DFT results

formula & space group & case & experimental value & functional & remark & result \\
\hline
LiBa4CuC2O10 & I-42m & +1.5% uniaxial strain along [100], other dimensions held & - & M06-2X & - & computed band gap 6.18 eV \\
TiAg2 & I4/mmm & - & - & HSE & - & density of states within about 0.2 eV of the Fermi level 0.339 states/eV per atom; spin polarisation near the Fermi level 28.53 %; largest spin moment on one atom 0.765 μB \\
MgZn7S4O4 & Cm & - & - & SevenNet-l3i5 (machine-learned potential) & - & shear modulus (Hill average) 29.99 GPa; Young's modulus (Hill average) 80.73 GPa; highest zone-centre vibration of the computed cell 511.7 cm⁻¹; energy of mixing from MgZn7O8 and MgZn7S8 in the P3m1 structure 82.16 meV/atom; Poisson's ratio (Hill average) 0.346; longitudinal speed of sound in a polycrystal 5.392 km/s \\
YInF6 & Fm-3m & - & - & GGA-PBEsol & doubtful & hole mass (harmonic mean over directions) 3.904 m_e \\
BaNbP2O8 & C2/m & +2.25% uniaxial strain along [100], other dimensions held & - & GGA-PBEsol & - & energy relative to the unstrained cell 1.626 meV/atom; uniaxial stress, positive in tension 1.393 GPa \\
V2W2CN & I-4m2 & - & - & SevenNet-l3i5 (machine-learned potential) & - & bulk modulus 267 GPa \\
Ni2CuAl & Pmmm & - & Ni2CuAl (alloy, Pm-3m): formation enthalpy -155.6 kJ/mol (high-temperature direct reaction calorimetry) & r²SCAN & - & energy of formation -0.36 eV per atom \\
Ba3La & Cmmm & - & - & LDA & - & energy of formation 0.13 eV per atom \\
Y4AsP2Se & P2/m & +0.75% biaxial strain in the (001) plane & - & r²SCAN & - & lattice constant a 7.066 Å; lattice constant b 4.079 Å; lattice constant c 7.008 Å; density 4.986 g/cm³; mean distance to the nearest neighbour 2.843 Å; shortest distance from Se to its first shell of neighbours 2.936 Å \\
WRuCoNi & Pmmm & +3% biaxial strain in the (001) plane & - & PBEsol+SOC & - & net moment 0.16 μB per atom \\
wurtzite InSb & P63mc & +1.8% shear strain between [1-100] and [0001] & - & GGA-PBEsol & - & lowest optical phonon at the zone centre (negative if imaginary) 28.09 cm⁻¹ \\
TiRhPtIn & I-4m2 & - & - & PET-OMat-S (machine-learned potential) & - & lowest optical phonon at the zone centre (negative if imaginary) 110.5 cm⁻¹ \\